First-principles data

crystal; space group; case; functional; remark; result; expt.
trigonal NbMoN2; #164; -; MACE-MPA-0 (machine-learned potential); -; volume 10.5 Å³ per atom; -
tetragonal ordered Ba0.5Ca0.5GeO3; #123; -; DFT-PBE; doubtful: it includes the strain energy of another functional's geometry; enthalpy of formation -2.20 eV atom⁻¹; -
trigonal Sn2Pb4C3Ge3; #156; -; rev-vdW-DF2; -; N(E) within ~0.4 eV of EF 0.327 states/eV per atom; -
RhCo3; Cmc21; -; DFT-PBE; -; volume 11.9 Å³ per atom; -
hexagonal AlV; #187; -0.75% biaxial strain parallel to (0001); DFT-PBE; -; "N(E) within ~0.2 eV of EF 0.680 states/eV per atom; energy difference ΔE with respect to the unstrained lattice 1.687 meV/atom; average in-plane stress (σxx + σyy)/2 (tensile > 0) -2.567 GPa"; -
orthorhombic AlBN2; #51; -; DFT (LDA); -; calculated energy band gap 2.33 eV; -
h-BN; P63/mmc; +2% uniaxial strain along [1-100]; GW (G0W0 from PBE); -; calculated energy band gap 4.97 eV; unstrained BN (hexagonal, P63/mmc): band gap 6.0 eV
trigonal NbMo2; #164; +1.2% biaxial strain parallel to (0001); PET-OMAD-S (machine-learned potential); -; volume 16.1 Å³ per atom; -
SnSi5C2; Cm; -1.5% biaxial strain in the (001) plane; GFN1-xTB (tight binding); -; volume 16.9 Å³ per atom; -
tetragonal HfMo2VO8; #115; -; PET-OMat-S (machine-learned potential); doubtful: it relaxed to a cell whose proportions differ from the given one's by over 8%; "second-order elastic constant C44 32.00 GPa; Poisson's ratio (Hill) 0.380; longitudinal acoustic velocity (polycrystalline average) 6.310 km/s; S-wave velocity of the polycrystalline material 2.780 km/s; elastic Debye temperature θD 396.0 K"; -
BiSbTe3; -; sheet, +0.5% biaxial strain in its plane; DFT-PBEsol; -; "average distance from each atom to its closest neighbor 3.044 Å; vertical height h between the lowest and highest atoms 7.393 Å; shortest Sb–X distance (X in the first shell) 2.994 Å; maximum first-shell Sb–neighbour separation r_max 3.151 Å"; -
hexagonal manganese selenide (MnSe); #194; -; revPBE; not the ground state; volume 20.5 Å³ per atom; MnSe (P63mc): volume 24.70 Å³/atom (diffraction)
Cr3Fe3Ni2C2; P-4m2; -; DFT-PBEsol; doubtful; volume 10.4 Å³ per atom; -
tetragonal YNi2Si2; #139; +2.25% biaxial strain parallel to (001); DFT-PBEsol; -; lattice strain perpendicular to the (001) planes -1.985 %; -
ordered Hf0.4Zr0.2Ti0.4S2; -; 2D sheet; revPBE; doubtful; me* 0.52 m_e; -
FeMoPSb; Pm; -; revPBE; doubtful: it includes the strain energy of another functional's geometry; enthalpy of formation -0.12 eV atom⁻¹; -
monoclinic Ru2SnSeS2; #7; -; SevenNet-0+D3(BJ) (machine-learned potential); -; volume 17.4 Å³ per atom; -
cubic dimagnesium carbide (Mg2C); #225; -; DFT-PBEsol; -; "G_VRH 83.05 GPa; Young's modulus E in the Hill approximation 192.9 GPa; second-order elastic constant C11 284.6 GPa; second-order elastic constant C12 0.18 GPa; second-order elastic constant C44 57.02 GPa"; -
hcp gold; #194; -; DFT (LDA); -; "N(E) within ~0.2 eV of EF 0.285 states/eV per atom; mean Fermi speed 13.38 10⁵ m/s; G_VRH 48.11 GPa; Young's modulus E in the Hill approximation 134.2 GPa; structural energy difference ΔE relative to the fcc phase 0.75 meV/atom; Poisson's ratio (Hill) 0.394"; "Au (Fm-3m): shear modulus 27 GPa, Poisson's ratio 0.42; Au (fcc, Fm-3m): Young's modulus 79 GPa (293 K, annealed)"
Co; Fm-3m; -; MEAM (force field); -; "G_VRH 88.34 GPa; Young's modulus E in the Hill approximation 230.2 GPa; second-order elastic constant C11 279.3 GPa; second-order elastic constant C12 152.3 GPa; second-order elastic constant C44 110.2 GPa; Poisson's ratio (Hill) 0.303"; "Young's modulus 199.7 GPa (β (fcc), 298 K), C11 225 GPa (298 K), C12 160 GPa (298 K), C44 92 GPa (298 K), Poisson's ratio 0.337 (β (fcc), 298 K); Co (P63/mmc): shear modulus 75 GPa"
rhombohedral MnCo; #166; under uniaxial strain of +1% in the [11-20] direction; MEAM (force field); -; "energy difference ΔE with respect to the unstrained lattice 0.620 meV/atom; stress along the uniaxial loading direction (positive for tension) 1.689 GPa"; -
tetragonal bismuth oxyselenide (Bi2O2Se); #139; -; DFT-HSE06; -; calculated energy band gap 1.16 eV; -
GaAlP2; P3m1; -; PBEsol+D3(BJ); -; me* 0.35 m_e; -
orthorhombic WTi3O8; #65; -; DFT-r2SCAN; -; maximum site-projected spin moment 0.710 Bohr magnetons; -